- rock salt strontium selenide: B3LYP heat of formation -2.37 eV/atom; vs observed: formation enthalpy = -385.8 kJ/mol, or -1.999 eV/atom (298 K)
- rock salt zirconium nitride: vdW-DF2 heat of formation -1.70 eV/atom; vs observed: formation enthalpy = -87 kcal/mol (298 K)
- zirconium nickel tin half-Heusler: BEEF-vdW heat of formation -0.64 eV/atom
- rock salt yttrium nitride: PET-OMATPES (a learned potential that was trained on r²SCAN), at its own relaxed structure and not DFT's heat of formation -1.98 eV/atom; vs observed: formation enthalpy = -71.5 kcal/mol, or -1.55 eV/atom (fcc, 298 K)
- Yb3K6P5S20 in C2/c: revPBE heat of formation -0.95 eV/atom
- MoSi2-type CuHf2 in I4/mmm: vdW-DF-cx heat of formation -0.17 eV/atom
- OsO2 in P42/mnm: r²SCAN+D3 heat of formation -1.05 eV/atom; vs observed: formation enthalpy = -70.4 kcal/mol (298 K)
- defect chalcopyrite zinc thiogallate: OFR2 heat of formation -0.80 eV/atom
- Sn2LiAs2 in R-3m: optB88-vdW heat of formation -0.29 eV/atom
- pyrite-type manganese ditelluride: r²SCAN+rVV10 heat of formation -0.41 eV/atom; vs observed: formation enthalpy = -125.6 kJ/mol
- OsCa3LiO6 in R-3c: optB86b-vdW heat of formation -2.48 eV/atom
- diiron arsenide in P4/nmm: vdW-DF2 heat of formation 0.10 eV/atom
- BaLiB9O15 in R-3c: vdW-DF2 heat of formation -2.74 eV/atom
- monoclinic Cu2GeS3 in Cc: vdW-DF-cx heat of formation -0.35 eV/atom; vs observed: formation enthalpy = -213.7 kJ/mol (298 K, EMF with Cu4RbCl3I2 solid electrolyte)
- Th3N4 in R-3m: RPBE heat of formation -1.44 eV/atom; vs observed: formation enthalpy = -310 kcal/mol (298 K)
- uranium monoxide in Fm-3m: revPBE heat of formation -2.10 eV/atom
- manganese(II) bromide in P-3m1: r²SCANh heat of formation -1.37 eV/atom; vs observed: formation enthalpy = -384.9 kJ/mol (hexagonal, 298 K)
- Bi12GeO20 in I23: r²SCAN heat of formation -1.35 eV/atom
- L12 TaRh3 in Pm-3m: optB88-vdW heat of formation -0.61 eV/atom
- V5Ge3 in I4/mcm: MS2 heat of formation -0.46 eV/atom; vs observed: formation enthalpy = -331.8 kJ/mol (tetragonal, 298 K)
- Ba3Ta2Se9 in P21/c: vdW-DF-cx heat of formation -1.32 eV/atom
- Tl6SI4 in P4/mnc: revPBE (remark: it relaxed far from the starting structure) heat of formation -0.63 eV/atom; vs observed: formation enthalpy = -595.1 kJ/mol (298 K, EMF)
- B3 beryllium telluride: revTPSS heat of formation -0.36 eV/atom
- rock salt tin telluride in Fm-3m: AM05 heat of formation -0.28 eV/atom; vs observed: formation enthalpy = -60.7 kJ/mol, or -0.315 eV/atom (298 K)